Formula & Symmetry & Functional & Result & expt. \\
\hline
AlV & Cmmm & r2SCAN meta-GGA & net magnetic moment μ 0.00 Bohr magnetons per atom & - \\
C2SbTeZr4 & P-6m2 & r2SCAN meta-GGA & unscreened plasma frequency 3.67 eV; vF,rms 4.86 ×10⁵ m/s; electrical resistivity times electron MFP 19.4 ×10⁻¹⁶ Ω m²; smallest principal plasma frequency 2.66 eV; max. plasma freq. 4.08 eV; ρλ product along the best axis 15.3 ×10⁻¹⁶ Ω m² & - \\
CaOSZn & Cmc2_1 & r2SCAN meta-GGA & electron band mass 0.32 m0 & - \\
Co5Ga2Y2 & R-3m & r2SCAN meta-GGA & bulk elastic modulus 121 GPa & - \\
AcMg2In2 & I4/mmm & r2SCAN meta-GGA & volume per atom 28.0 Å3/atom & - \\
Na3Li2IO6 & C2/m & r2SCAN meta-GGA & minimum I–O interatomic distance 1.89 Å; minimum Li–O interatomic distance 2.00 Å; minimum Na–O interatomic distance 2.35 Å & - \\
Bi2OSr3 & Pbam & r2SCAN+rVV10 & oxygen electric field gradient (Vzz) 0.72 ×10²¹ V/m²; EFG asymmetry parameter η at the O site 0.22; O quadrupolar coupling magnitude 0.445 MHz; maximum oxygen nuclear quadrupole resonance (NQR) frequency 0.132 MHz & - \\
C7H6N2 & P2_1 & r2SCAN+rVV10 shifted to the HSE06 gap & refractive index at 589 nm for light polarized at 13° to a 1.64; refractive index nb at 589 nm 1.93; index of refraction at 589 nm for light polarized 41° from the c-axis 2.15 & - \\
AuGaMgPd & Pmmm & r2SCAN meta-GGA & Pd 4d electron count per atom (filled states) 9.5; centroid of the occupied Pd 4d PDOS (EF = 0) -3.32 eV; Au 5d electron count per atom (filled states) 9.7; centroid of the occupied Au 5d PDOS (EF = 0) -5.45 eV; Ga 4s electron count per atom (filled states) 1.3; centroid of the occupied Ga 4s PDOS (EF = 0) -7.01 eV & - \\
SrLaIr2Ge4 & Amm2 & r2SCAN meta-GGA & mean net atomic charge of Sr from Bader analysis 1.40 e; mean net atomic charge of La from Bader analysis 1.59 e; mean net atomic charge of Ir from Bader analysis -1.23 e; mean net atomic charge of Ge from Bader analysis -0.13 e & - \\
ZnIn2S4 & I-42m & r2SCAN shifted to the HSE06 gap & long-wavelength index of refraction 2.33; ion-clamped dielectric constant 5.43; n(589 nm) 2.47; long-wavelength Δn 0.031; double refraction for 589 nm light 0.037; direct-transition absorption onset at α = 1 × 10⁴ cm⁻¹ 2.57 eV & ZnIn2S4 (R3m): refractive index = 2.5 (single crystal, at 480 nm, interference fringes at 10 micrometre wavelength); ZnIn2S4 (layered): electronic permittivity = 6 (in the basal plane, 300 K, infrared) \\
Rb6Ba4Cu12Se13 & Im-3 & r2SCAN+rVV10 & shear elastic modulus 16.4 GPa; Young's modulus (Y) 43.0 GPa; negative ratio of transverse to axial strain 0.31; mass density 5.40 g/cm³; modulus of hydrostatic compression 37.7 GPa; universal anisotropy factor AU 0.20 & - \\